Simulation summary

G0W0 with spin-orbit coupling run on SrSnO2 [Pmmn] finished: theoretical band gap = 2.39 eV
r²SCAN+rVV10 run on MgRuB [P6222] finished: density = 5.64 g/cm³, energy above competing phases = 328 meV/atom, cohesive energy = 4.90 eV/atom, states at Fermi level = 0.49 per eV per atom
r²SCAN+rVV10 run on L12 ScPt3 [Pm-3m], (221) surface finished: work function = 4.60 eV
r²SCAN+rVV10 run on Ruddlesden-Popper Ba2ZrO4 (001) surface [I4/mmm] finished: surface energy = 0.75 J/m²
r²SCAN+rVV10 run on CaGa2I6 [R3] finished: shear modulus = 7 GPa, Young's modulus = 17 GPa
r²SCAN run on Ta4MoFe (100) surface [Cmmm] finished: work function = 4.64 eV
HSE06+D3 run on Bi2OSe2 [P4/nmm] finished: volume = 22.9 Å³ per atom
B3LYP run on CuAlGeSe4 [I-4] finished: theoretical least direct gap = 2.26 eV, theoretical band gap with spin-orbit coupling = 2.16 eV, density = 4.52 g/cm³, energy above competing phases = 22 meV/atom [lab value: CuAlGeSe4 (tetragonal): band gap = 2.25 eV, density = 4.75 g/cm³ (experimental density)]
r²SCAN+rVV10 run on Gd3AlO [Pm-3m] finished: volume = 21.6 Å³ per atom
band alignment in G0W0 (on r²SCAN's bands) run on Zn4SeS3 [P-43m], (110) surface finished: ionisation energy by G0W0 = 7.20 eV
r²SCAN run on HfMo2 [P63/mmc] finished: formation energy = -0.17 eV per atom [lab value: HfMo2 (Fd-3m): formation enthalpy = -19.2 kJ/mol, or -0.06633 eV/atom (powder, high-temperature direct synthesis calorimetry)]
r²SCAN, against HSE06's band edges run on CdZn3Se4 [P-43m], interstitial O finished: defect's donor level, below the conduction-band bottom = 1.86 eV, defect's acceptor level, above the valence-band top = 1.46 eV, defect's deepest level, from the nearer band edge = 0.64 eV